compound & symmetry & system & theory & remark & result & measured \\
\hline
La4CuInO8 & C2/m & - & SevenNet-0 (machine-learned potential) & - & volume 15 Å³ per atom & - \\
Ag2S & Cmcm & -2.4% biaxial strain in the (100) plane & GGA-PBEsol & - & energy relative to the unstrained cell 2.136 meV/atom; mean in-plane stress, positive in tension -0.832 GPa & - \\
YCo5 & P6/mmm & - & RPBE & - & density of states within about 0.2 eV of the Fermi level 1.488 states/eV per atom; spin polarisation near the Fermi level -78.38 %; largest spin moment on one atom 1.578 μB & ordered moment = 1.77 μB (for Co, polarized neutron diffraction) \\
LaMn2Si2 & I4/mmm & -3% biaxial strain in the (001) plane & GGA-PBEsol & - & density of states within about 0.2 eV of the Fermi level 0.571 states/eV per atom; spin polarisation near the Fermi level 16.28 %; largest spin moment on one atom 1.699 μB; energy relative to the unstrained cell 19.39 meV/atom; mean in-plane stress, positive in tension -6.332 GPa & unstrained LaMn2Si2 (I4/mmm): ordered moment = 2.74 μB (for Mn, 4.2 K, neutron powder diffraction) \\
rock-salt TaC & - & - & GGA-PBE & - & bulk modulus 326 GPa & bulk modulus = 330 GPa (298 K, isothermal) \\
VSn2 & P6222 & - & optB86b-vdW & doubtful: it includes the strain energy of another functional's geometry & formation energy 0.1 eV per atom & - \\
AgPd2AuGe2 & P3m1 & on the lattice of AgPd2AuSn2 & GGA-PBEsol & - & mean distance to the nearest neighbour 2.689 Å; mean distance from the Ge site to its 14 nearest neighbours 3.035 Å & - \\
ordered Hf0.5Zr0.5Ge0.5Si0.5O4 & I-4 & +1.6% biaxial strain in the (001) plane & PET-MAD-S 1.6+D3(BJ) (machine-learned potential) & - & energy relative to the unstrained cell 7.876 meV/atom; mean in-plane stress, positive in tension 7.689 GPa & - \\
Ni & - & - & CHGNet 0.3.0 (machine-learned potential) & - & longitudinal speed of sound in a polycrystal 5.825 km/s; transverse speed of sound in a polycrystal 2.753 km/s; elastic Debye temperature 417.9 K & longitudinal speed of sound = 5608 m/s (293 K, unmagnetised, soft), transverse speed of sound = 2990 m/s, Debye temperature = 450 K (low-temperature value) \\
ScCl3 & - & atomically thin sheet & HSE & - & ionization energy 9.2 eV & - \\
Heusler Ru2FeSi & - & - & r²SCAN & doubtful: it includes the strain energy of another functional's geometry & formation energy -0.4 eV per atom & - \\
ceria (CeO2) & Fm-3m & +2% biaxial strain in the (111) plane, other dimensions held & DFT-LDA & doubtful & hole mass (harmonic mean over directions) 1.413 m_e & - \\
CoNi3Si8 & C2/m & +1% biaxial strain in the (100) plane & CHGNet 0.3.0 (machine-learned potential) & - & volume 13 Å³ per atom & - \\
ordered Hf0.5Zr0.5O2 & Cmmm & - & HSE & - & computed band gap 5.4 eV & - \\
Li2SrNb2O7 & I4/mmm & +1.5% uniaxial strain along [001] & HSE06@PBE & - & computed band gap 3.5 eV & - \\
Rb3TiF7 & P4/mbm & - & GGA-PBEsol & - & computed band gap 3.2 eV & - \\